Calculated properties

PBE run on ZrMoSe5 [Pm], at 2.5 GPa (remark: doubtful: the cells may differ in a second way, such as a distortion that only some of them made, so their differences needn't come from the stated change) finished: volume per atom = 25.1 A^3/atom
Stillinger-Weber (force field) run on Zn2SSe [P3m1], (0001) in-plane biaxial strain of -4.5% finished: volume per atom = 20.4 A^3/atom
r2SCAN run on intermetallic Ni2Cu3Al5 [P4/mmm] finished: volume per atom = 12.4 A^3/atom
EAM (force field) run on intermetallic CoCuAl5 [Cm], (010) in-plane biaxial strain of -1% finished: volume per atom = 15.0 A^3/atom
r2SCAN run on LiPdGaH6 (lithium palladium gallium hydride) [P-31c] finished: volume per atom = 8.4 A^3/atom
PET-OMAD-S (machine-learned potential) run on Mg3CdF8 (magnesium cadmium fluoride) [Cmmm], [100] axis strained uniaxially by +1.5% finished: volume per atom = 12.1 A^3/atom
PBE run on Sc2AlN3 (scandium aluminum nitride) [I-4m2] finished: volume per atom = 13.2 A^3/atom
Stillinger-Weber (force field) run on Zn5S2Se2Te [R3m] finished: volume per atom = 22.9 A^3/atom
PBE run on CrMoO6 (chromium molybdenum oxide) [P4mm] (remark: doubtful: it relaxed to a cell whose proportions differ from the given one's by over 8%) finished: volume per atom = 14.9 A^3/atom
PBEsol run on Cr4S3Se3 [R3], [0001] axis strained uniaxially by -0.8% finished: volume per atom = 17.0 A^3/atom
MS2 run on zinc-blende HfC finished: volume per atom = 15.6 A^3/atom
PBE+U run on Ca3MnCr2O8 (calcium manganese chromium oxide) [P2_1] finished: volume per atom = 12.1 A^3/atom
GFN1-xTB (tight binding) run on anatase TiO2 [I4_1/amd] finished: volume per atom = 10.2 A^3/atom [observed: volume = 11.17 Å³/atom (diffraction)]
GFN1-xTB (tight binding) run on Ti3VWC5 (titanium vanadium tungsten carbide) [R3m] finished: volume per atom = 9.3 A^3/atom
PBE run on K2SeBr6 [Fm-3m], [110] axis strained uniaxially by -1% finished: volume per atom = 33.8 A^3/atom [observed: unstrained K2SeBr6 (Fm-3m): volume = 30.91 Å³/atom (diffraction)]
SevenNet-l3i5 (machine-learned potential) run on CdInAlO4 [Imma] finished: volume per atom = 12.6 A^3/atom
PET-OMat-S+D3(BJ) (machine-learned potential) run on AlN (aluminum nitride), [11-20] axis strained uniaxially by +2.4% finished: volume per atom = 10.5 A^3/atom [observed: unstrained AlN (P63mc): volume = 10.43 Å³/atom (diffraction)]
SevenNet-l3i5+D3(BJ) (machine-learned potential) run on B5P2As2Sb [Imm2] finished: volume per atom = 13.4 A^3/atom
PET-OMAD-S (machine-learned potential) run on PbZnSe2 (lead zinc selenide) [P3m1], under 1 GPa finished: volume per atom = 28.3 A^3/atom
PBEsol run on rock-salt InP [Fm-3m] finished: volume per atom = 20.3 A^3/atom [observed: InP (F-43m): volume = 25.03 Å³/atom (diffraction)]
PBE run on HfMoSi (hafnium molybdenum silicide) [Pnma] finished: volume per atom = 16.6 A^3/atom
PBE+D3 run on AlB5As6 [P-62m] finished: volume per atom = 19.7 A^3/atom
LDA run on LaNiGa2 [Cmmm] finished: volume per atom = 18.6 A^3/atom
PBEsol run on BaFe2HfO6 (barium iron hafnium oxide) [P4/mmm] finished: volume per atom = 10.5 A^3/atom
r2SCAN run on Mg3Al2N4 [C2/c], +2.4% uniaxial strain along [100] finished: volume per atom = 10.9 A^3/atom
PBE+D3(BJ) run on A-type La2O3, (0001) in-plane biaxial strain of +3% finished: volume per atom = 16.7 A^3/atom [observed: unstrained La2O3 (Ia-3): volume = 18.62 Å³/atom (diffraction)]
CHGNet 0.3.0 (machine-learned potential) run on PbRuO3 (lead ruthenium oxide) [Pm-3m] finished: volume per atom = 12.8 A^3/atom
CHGNet 0.3.0 (machine-learned potential) run on intermetallic TiFe [Pm-3m] finished: volume per atom = 12.9 A^3/atom [observed: volume = 13.18 Å³/atom (diffraction)]
PBEsol run on intermetallic Pt2Pd [P-3m1] finished: volume per atom = 14.9 A^3/atom
r2SCAN+rVV10 run on h-ScN [P6_3/mmc] finished: volume per atom = 13.4 A^3/atom [observed: ScN (Fm-3m): volume = 11.46 Å³/atom (diffraction)]
PBEsol run on HfMoP2 (hafnium molybdenum phosphide) [Imm2], [001] axis strained uniaxially by -0.8% finished: volume per atom = 15.7 A^3/atom
PBE run on Fe7Zn5C3 [Pmma] finished: volume per atom = 10.7 A^3/atom